hexagonal close-packed iridium / optB88-vdW / mean atomic volume: 15 Å³/atom [expt.: Ir (Fm-3m): volume = 14.15 Å³/atom (diffraction)]
cubic lithium antimonide / PET-OMat-S (machine-learned potential) / mean atomic volume: 18 Å³/atom [expt.: volume = 17.64 Å³/atom (diffraction)]
GaBNP [P-6m2, #187], (0001) biaxial strain, ε = -1.2% / PBE+D3(BJ) / mean atomic volume: 15 Å³/atom
HgZn2O3 [R3, #146] / SevenNet-0+D3(BJ) (machine-learned potential) / mean atomic volume: 14 Å³/atom
Zn2NBr [P3m1] / r²SCAN+D4 / mean atomic volume: 18 Å³/atom
Mg5Zn3O8 [R3m, #160], (0001) biaxial strain, ε = -0.5% / rigid-ion Morse (force field) / mean atomic volume: 9 Å³/atom
TiMoSTe3 [P3m1, #156] / rev-vdW-DF2 / mean atomic volume: 24 Å³/atom
Ni4Hg3Sn3 [P2/m, #10], (001) biaxial strain, ε = -0.75% / PET-OMat-S (machine-learned potential) / mean atomic volume: 18 Å³/atom
B1 lithium chloride / PBE / mean atomic volume: 17 Å³/atom [expt.: volume = 17.00 Å³/atom (diffraction)]
TiMo2NiGe8 [Pm, #6], (010) biaxial strain, ε = -3% / SevenNet-l3i5 (machine-learned potential) / mean atomic volume: 16 Å³/atom
Mg2SbI [P-6m2], at 0.5 GPa / PBEsol+SOC / mean atomic volume: 28 Å³/atom
HfNb4N5 [I4/mmm], at 3 GPa / PET-OMat-S (machine-learned potential) / mean atomic volume: 11 Å³/atom
NiAl3 [Cmmm] / AM05 / mean atomic volume: 14 Å³/atom
orthorhombic nickel monosilicide [Pnma, #62], uniaxial strain ε = +0.5% along [010] / PBEsol / mean atomic volume: 12 Å³/atom [expt.: unstrained NiSi (Pnma): volume = 12.15 Å³/atom (diffraction)]
SbO2 (antimony tetroxide) [P42/mnm, #136] / PBE+D3 / mean atomic volume: 14 Å³/atom [expt.: SbO2 (Pna21): volume = 12.90 Å³/atom (diffraction)]
bcc lanthanum, under an applied pressure of 2 GPa / MACE-MPA-0 (machine-learned potential) / mean atomic volume: 35 Å³/atom [expt.: La (Fm-3m) at ambient pressure: volume = 37.30 Å³/atom (diffraction)]
ZnV2O6 [C2], +0.75% biaxial strain in the (001) plane / MACE-MPA-0 (machine-learned potential) / mean atomic volume: 15 Å³/atom
Sn8S2Se3Te3 [Pmm2, #25], (010) biaxial strain, ε = +1% / SevenNet-0 (machine-learned potential) / mean atomic volume: 30 Å³/atom
GaBP2 [P-4m2, #115] / PET-OMat-S (machine-learned potential) / mean atomic volume: 16 Å³/atom
Ti2MoWCN [Imm2, #44], (001) biaxial strain, ε = +1% / PBE / mean atomic volume: 13 Å³/atom
Cd2Zn3S3Se2 [R3m, #160] / LDA / mean atomic volume: 22 Å³/atom
Hg5S4Se [R3m] / MACE-MPA-0 (machine-learned potential) / mean atomic volume: 28 Å³/atom
In2GaAlN4 [Cm, #8], (001) biaxial strain, ε = -1% / PBE / mean atomic volume: 13 Å³/atom
Ta3VO10 [Pm, #6] / r2SCAN / mean atomic volume: 13 Å³/atom